Computed values

1. monoclinic NaSbS2 (C2/c): an optimally tuned hybrid (PBE-based, with a spin-orbit correction) calculated lowest direct band gap minus fundamental band gap from the optimally tuned hybrid 0.00 eV
2. NaAgTe (P4/nmm): PBEsol, Reuss's bound at 300 K Reuss lower bound on the bulk modulus at T = 300 K from GGA-PBEsol 28.2 GPa
3. orthorhombic PtCuGa (Pnma): r²SCAN bulk elastic modulus 175 GPa
4. monoclinic BaCrSeS (P21/m): PBE net magnetic moment μ 0.0 μB per atom
5. hexagonal trisodium bismuthide (P63/mmc): r2SCAN+rVV10 shear modulus G 13 GPa, Young's modulus (Y) 32 GPa
6. rhombohedral HoErN2 (R-3m): r2SCAN+rVV10 (remark: 4f moments left out) net magnetic moment μ 0.0 μB per atom
7. trigonal KAlSiO4 (P31c): PBE V/N 15 Å3/atom; vs experiment: volume 14.32 Å³/atom (diffraction)
8. rhombohedral lanthanum scandium oxide (R-3c): r²SCAN V/N 13 Å3/atom; vs experiment: LaScO3 (Pnma): volume 13.31 Å³/atom (diffraction)
9. orthorhombic ScPuS3 (Pnma): r2SCAN+rVV10 volumetric mass density 5.91 g/cm3, E_hull (compound itself excluded from the hull) 12 meV/atom, cohesive energy (E_coh) 5.60 eV/atom
10. rhombohedral Cs3RbSn (R-3m): r²SCAN largest local moment 0.72 Bohr magnetons, μ0M 0.00 T, absolute DOS spin polarization at EF 0.0 %, lowest energy among non-FM spin configurations, referenced to FM -55 meV per magnetic atom
11. ZnAl2Te4 (I-4): r²SCAN volumetric mass density 4.81 g/cm3, E_hull (compound itself excluded from the hull) -15 meV/atom, cohesive energy (E_coh) 3.11 eV/atom; vs experiment: density 4.95 g/cm³ (defect chalcopyrite, structure uncertain)
12. CaHgF4 (P4/mmm): r²SCAN V/N 14 Å3/atom
13. cubic Sc2ZnGa (Fm-3m): the RPA on formation and cohesion (on PBEsol's orbitals) RPA formation energy -0.54 eV/atom, RPA cohesive energy 3.29 eV/atom
14. trigonal MgMn2As2 (P-3m1): r2SCAN+rVV10 volumetric mass density 4.90 g/cm3, E_hull (compound itself excluded from the hull) -11 meV/atom, cohesive energy (E_coh) 3.52 eV/atom
15. Fe4Mo3O13 (P1): r2SCAN+U volumetric mass density 2.38 g/cm3, E_hull (compound itself excluded from the hull) 182 meV/atom
16. ZnAlPSe (Pmc21): DD-RSH-CAM with spin-orbit coupling calculated excess of the smallest direct bandgap over the fundamental bandgap at the DD-RSH-CAM level 0.00 eV